Calculated properties

DFT-r2SCAN run on Fe3GaGe2 (P6/mmm) finished: volume = 14.5 Å³/atom
r²SCAN+rVV10 run on monoclinic BaN2 (C2/c, #15) finished: volume = 18.2 Å³/atom [lab value: volume 18.39 Å³/atom (295 K, diffraction)]
DFT-r2SCAN run on monoclinic Pd5Ni7 (C2/m, #12) finished: volume = 12.7 Å³/atom
DFT-r2SCAN run on orthorhombic YTeF (Cmcm, #63) finished: volume = 24.9 Å³/atom
DFT-r2SCAN run on monoclinic Nb4ZrCu8Y3Sr8O32 (Cm, #8) finished: volume = 12.4 Å³/atom
DFT-PBEsol run on Zr2CN (R-3m) finished: volume = 12.3 Å³/atom
DFT-r2SCAN run on Na2La2Ti3O10 (I4/mmm) finished: volume = 12.4 Å³/atom [lab value: volume 12.36 Å³/atom (diffraction)]
r²SCAN+rVV10 run on rhombohedral InScTe2 (R-3m, #166) finished: volume = 30.2 Å³/atom
DFT-r2SCAN run on rhombohedral Zr8C3N4 (R-3m, #166) finished: volume = 13.3 Å³/atom
r²SCAN+U run on double perovskite MnMgLa2O6 finished: volume = 11.7 Å³/atom
DFT-r2SCAN run on tetragonal In4SbTe3 (I4/mmm, #139) finished: volume = 29.6 Å³/atom
DFT-r2SCAN run on hexagonal Rh3Sc3SiP2 (P-62m, #189) finished: volume = 15.2 Å³/atom
r²SCAN+rVV10 run on sphalerite ZnSe finished: volume = 22.4 Å³/atom [lab value: volume 22.55 Å³/atom (diffraction)]
DFT-HSE06 run on CaSiN2 (Pbca) finished: volume = 12.1 Å³/atom [lab value: volume 12.11 Å³/atom (150 K, diffraction)]
r²SCAN+rVV10 run on tetragonal Cs3NaO8 (I-42m, #121) finished: volume = 20.5 Å³/atom
DFT-r2SCAN run on monoclinic CdAg2SiTe2Se2 (C2, #5) finished: volume = 28.5 Å³/atom
DFT-r2SCAN run on monoclinic MgLiRbO2 (C2/m, #12), no spin finished: volume = 14.3 Å³/atom
DFT-r2SCAN run on tetragonal Al5Co6Fe (P4/mmm, #123) finished: volume = 11.4 Å³/atom
r²SCAN+rVV10 run on rhombohedral YRbSe2 (R-3m, #166) finished: volume = 30.2 Å³/atom
r²SCAN+rVV10 run on monoclinic In7AgMg4 (C2/m, #12) finished: volume = 22.5 Å³/atom
DFT-r2SCAN run on orthorhombic Ta3GeC (Cmcm, #63) finished: volume = 14.5 Å³/atom
r²SCAN+U+rVV10 run on hübnerite (WMnO4) finished: volume = 11.5 Å³/atom [lab value: volume 11.58 Å³/atom (diffraction)]
DFT-HSE06 run on monoclinic Cu5Ge2S7 (C2, #5) finished: volume = 18.4 Å³/atom
DFT-r2SCAN run on tetragonal Rh5Sc6 (I4/mmm, #139) finished: volume = 17.2 Å³/atom